DFT results

Within DFT-r2SCAN, Pb3Se2Te in P-3m1 (-1.5% biaxial strain in the (0001) plane) is found to have a volume of 30.5 Å³/atom.
SrAl2ZrO6 in Imm2 was studied in DFT-PBE, where its volume equals 10.6 Å³/atom.
Within GFN1-xTB (tight binding), InGa2N3 (indium gallium nitride) in Cm, No. 8 is found to have a volume of 14.2 Å³/atom.
Within SevenNet-0 (machine-learned potential), Ti2AlN (titanium aluminum nitride) in P6_3/mmc, No. 194 (biaxial ε_∥ = -2.4%, (0001) plane) is found to have a volume of 13.0 Å³/atom.
Within DFT-PBEsol, ZrSiO4 in P2, No. 3 is found to have a volume of 15.7 Å³/atom. Experimentally, ZrSiO4 (I41/amd) has a volume of 10.95 Å³/atom (diffraction).
Within PET-OMAD-S (machine-learned potential), In3AlAs4 (indium aluminum arsenide) in Cm, No. 8 is found to have a volume of 26.8 Å³/atom.
InGaN2 (indium gallium nitride) in P3m1, No. 156 was studied in GFN1-xTB (tight binding), where its volume equals 14.9 Å³/atom.
Within DFT-PBEsol, WC (tungsten carbide) in P6_3mc, No. 186 (biaxial ε_∥ = -1%, (0001) plane) is found to have a volume of 12.3 Å³/atom. Experimentally, unstrained WC (P-6m2) has a volume of 10.32 Å³/atom (diffraction).
Within PET-OMat-S (machine-learned potential), HfZrNbN3 (hafnium zirconium niobium nitride) in P3m1, No. 156 (biaxial ε_∥ = +0.5%, (0001) plane) is found to have a volume of 11.7 Å³/atom.
HfSiC2 in P63mc was studied in DFT-PBEsol, where its volume equals 13.0 Å³/atom.
Sc3AlN4 in Pmmm (+1.5% biaxial strain in the (100) plane) was studied in AM05, where its volume equals 10.8 Å³/atom.
Within DFT-PBEsol, Mg3ZnO4 (magnesium zinc oxide) in P4/mmm, No. 123 is found to have a volume of 9.4 Å³/atom.
InGaSb2 (indium gallium antimonide) in P3m1, No. 156 was studied in DFT-PBE, where its volume equals 33.2 Å³/atom.
MgCdSn2P4 in I-4 was studied in DFT-PBEsol, where its volume equals 24.9 Å³/atom.
Within DFT-PBEsol, HfSnSe4 (hafnium tin selenide) in P-4m2, No. 115 (external pressure of 1.5 GPa) is found to have a volume of 23.8 Å³/atom.
Within DFT-PBE, Ba2PbSnO6 (barium lead tin oxide) in P4/mmm, No. 123 is found to have a volume of 16.1 Å³/atom.